Computed values

When LaGaPBi (space group C2221) is calculated with DFT (PBEsol), the formation energy is -0.68 eV per atom.
When MgCdZn2S4 (space group R3m) is calculated with DFT (PBEsol), the formation energy is -0.89 eV per atom.
When C3H3BrN2S3 (space group P21/m) is calculated with DFT-LDA (remark: doubtful: it includes the strain energy of another functional's geometry), the formation energy is 0.04 eV per atom.
When CI3F3Sn (space group C2/m) is calculated with rVV10, the formation energy is -1.09 eV per atom.
When K2HgTiSe4 (space group I-42m) is calculated with HSE06 hybrid DFT, the formation energy is -1.08 eV per atom.
We ran DFT (PBEsol) on Zr4C2SbS (space group P-6m2) and found that its formation energy is -1.20 eV per atom.
When Ge2SnSi3C6 (space group P1) is calculated with optB88-vdW (remark: doubtful: it includes the strain energy of another functional's geometry), the formation energy is 0.52 eV per atom.
When Sn4Ge2S3Te3 (space group P2/m) is calculated with DFT (PBEsol), the formation energy is -0.21 eV per atom.
We ran vdW-DF2 on SnAg2BaSe3Te (space group P1) (remark: doubtful: it includes the strain energy of another functional's geometry) and found that its formation energy is -0.68 eV per atom.
We ran RPA@r2SCAN on Ta4ZnSnC2 (space group P-6m2) and found that its formation energy is -0.43 eV per atom.
We ran DFT (PBEsol) on Hf3WS4Se4 (space group Cc) and found that its formation energy is -1.15 eV per atom.
We ran HSE06 hybrid DFT on Nb12Li7S24 (space group P-1) and found that its formation energy is -1.39 eV per atom.
When Zr8V (space group I4/mmm) is calculated with DFT (PBEsol) (remark: not the ground state; doubtful), the formation energy is 0.10 eV per atom.
When Bi5SiS5 (space group C2/m) is calculated with DFT-LDA, the formation energy is -0.22 eV per atom.
We ran MS1 on Sn2MoS4Se2 (space group P-3m1) (remark: doubtful: it includes the strain energy of another functional's geometry) and found that its formation energy is -0.29 eV per atom.
When VZrSb (space group I4/mmm) is calculated with DFT (PBEsol), the formation energy is -0.50 eV per atom.
Measurements on Cu2ZnSnSe4 (I-4) find a formation enthalpy of -392 kJ/mol (calorimetry of direct synthesis from the elements). When kesterite-type CZTSe is calculated with rev-vdW-DF2 (remark: doubtful: it includes the strain energy of another functional's geometry), the formation energy is -0.37 eV per atom.
When In2Ag2Au7 (space group C2/m) is calculated with WC (remark: doubtful: it includes the strain energy of another functional's geometry), the formation energy is -0.03 eV per atom.
We ran HSE06 hybrid DFT on ScInSi2 (space group P-3m1) and found that its formation energy is -0.17 eV per atom.
We ran SevenNet-l3i5 (machine-learned potential) on CoCu5Al4 (space group P3m1) and found that its formation energy is 0.00 eV per atom.
We ran r2SCAN meta-GGA on MnCoY2CSi2 (space group Cm) and found that its formation energy is -0.69 eV per atom.
We ran PET-OMat-S (machine-learned potential) on Mn2Ni2PdCu (space group I4mm) and found that its formation energy is -0.06 eV per atom.
In experiments on ZnTe (zincblende, F-43m), the formation enthalpy is -119.2 kJ/mol (298 K). When zinc telluride (ZnTe) (space group P63/mmc) is calculated with HSE06 hybrid DFT (remark: doubtful: it includes the strain energy of another functional's geometry), the formation energy is -0.26 eV per atom.
We ran HSE06 hybrid DFT on Al4SnNi7 (space group P-3m1) and found that its formation energy is -0.44 eV per atom.